Computed values

monoclinic SbAsO3 (Cc) was studied in HSE06, where its computed band-gap energy equals 4.71 eV.
α-manganese telluride was studied in HSE06, where its formation energy per atom equals -0.71 eV/atom. In the lab, it shows a formation enthalpy of -109 kJ/mol (at 298 K, from electromotive forces at 300–450 K).